Benchmark for C6H12N2O5 (C2/c)

### Volume
| source | value | notes |
|---|---|---|
| measured | 8.88 Å³/atom | 294 K, diffraction |
| r²SCAN+rVV10 | 8.11 Å³/atom | calculated |